Computed values

MnP-type NiSi [#62], under biaxial strain of -1% in the (001) plane by PET-OMAD-S (machine-learned potential) -> volume 11.7 Å³ per atom; vs observed: unstrained NiSi (Pnma): volume 12.10 Å³/atom (diffraction)
alpha-Zr [#194] by PET-OMat-S (machine-learned potential) -> volume 23.4 Å³ per atom; vs observed: volume 23.28 Å³/atom (diffraction)
CuNiHf<sub>2</sub> [#38], under biaxial strain of +0.8% in the (010) plane by PET-OMat-S (machine-learned potential) -> volume 16.7 Å³ per atom
TaN [P63mc] by GGA-PBE -> volume 13.2 Å³ per atom; vs observed: TaN (P6/mmm): volume 11.31 Å³/atom (diffraction)
InTi<sub>2</sub>N [#194], uniaxially strained by +3% along [0001] by r²SCAN -> volume 14.5 Å³ per atom
ScGeSbTe<sub>4</sub> [#67] by MS2 -> volume 29.7 Å³ per atom
Cd<sub>2</sub>BaSb<sub>2</sub> [#164] by r²SCAN -> volume 32.8 Å³ per atom
GeSi<sub>2</sub>O<sub>6</sub> [#5], under biaxial strain of +1.5% in the (001) plane by GGA-PBE -> volume 14.0 Å³ per atom
Ruddlesden–Popper Ti<sub>2</sub>Sr<sub>3</sub>O<sub>7</sub> by AM05 -> volume 12.9 Å³ per atom; vs observed: volume 12.92 Å³/atom (diffraction)
AgSbSe<sub>2</sub> [#123] by LDA -> volume 22.7 Å³ per atom
Ba2CaOsO6 [Fm-3m] by PET-OMat-S (machine-learned potential) (remark: not the ground state) -> volume 15.1 Å³ per atom; vs observed: volume 14.60 Å³/atom (diffraction)
CoFe<sub>7</sub> [#229] by EAM (force field) -> volume 11.6 Å³ per atom
W<sub>3</sub>NbS<sub>7</sub>Se [#156], uniaxially strained by -1% along [1-100] by GFN1-xTB (tight binding) -> volume 17.0 Å³ per atom
2H-ZnS by PBE+D3(BJ) -> volume 19.5 Å³ per atom; vs observed: volume 19.81 Å³/atom (diffraction)
ordered Ga<sub>0.75</sub>Al<sub>0.25</sub> [#139], P = 8 GPa by GGA-PBE -> volume 16.4 Å³ per atom
ZnSiO3 [Pnma] by SevenNet-0 (machine-learned potential) -> volume 8.6 Å³ per atom; vs observed: ZnSiO3 (C2/c): volume 11.05 Å³/atom (diffraction)
Zr<sub>2</sub>HfSiO<sub>8</sub> [#12], uniaxially strained by -1% along [100] by PET-OMat-S+D3(BJ) (machine-learned potential) -> volume 11.4 Å³ per atom
AlB<sub>3</sub>N<sub>2</sub>P<sub>2</sub> [#160] by PET-OMat-S (machine-learned potential) -> volume 10.1 Å³ per atom
Ag<sub>10</sub>YK [#191], uniaxially strained by +1.6% along [1-100] by GGA-PBEsol -> volume 20.3 Å³ per atom
calcite-type AlBO<sub>3</sub> [#167], under biaxial strain of -1.5% in the (0001) plane by GGA-PBEsol -> volume 7.8 Å³ per atom; vs observed: unstrained AlBO3 (R-3c): volume 7.91 Å³/atom (diffraction)
hcp Sc [#194] by GGA-PBE -> volume 24.6 Å³ per atom; vs observed: volume 24.97 Å³/atom (diffraction)
VGaCu<sub>4</sub>O<sub>8</sub> [#119] by GGA-PBEsol -> volume 10.9 Å³ per atom
HfSSe [#12], P = 1.5 GPa by PBE+D3(BJ) -> volume 22.1 Å³ per atom
SnHfLaKO<sub>6</sub> [#216] by MACE-MPA-0 (machine-learned potential) -> volume 13.8 Å³ per atom
BAlSb2 [R3m], +1% biaxial strain in the (0001) plane by vdW-DF-C09 -> volume 24.4 Å³ per atom
ordered Mg<sub>0.5</sub>Zn<sub>0.5</sub>O [#156] by SevenNet-l3i5 (machine-learned potential) -> volume 12.3 Å³ per atom
Al<sub>2</sub>Ti [#225] by GGA-PBE -> volume 19.9 Å³ per atom; vs observed: Al2Ti (Cmmm): volume 16.09 Å³/atom (diffraction)
Ni2PtPdO4 [No. 12], biaxial ε_∥ = -2.4%, (100) plane by MACE-MPA-0 (machine-learned potential) -> volume 10.8 Å³ per atom
InGa2As3 [Pm], Pm order with 44% unlike pairs by r²SCAN -> volume 24.5 Å³ per atom
ordered PtGe<sub>0.5</sub>Si<sub>0.5</sub> [#26] by GGA-PBEsol -> volume 15.6 Å³ per atom
ordered W<sub>0.5</sub>Mo<sub>0.5</sub>S<sub>0.75</sub>Se<sub>1.25</sub> [#156], under biaxial strain of +0.8% in the (0001) plane by GFN1-xTB (tight binding) -> volume 18.7 Å³ per atom
SnZrSrBaO<sub>6</sub> [#216], under biaxial strain of -0.8% in the (001) plane by MACE-MPA-0 (machine-learned potential) -> volume 14.5 Å³ per atom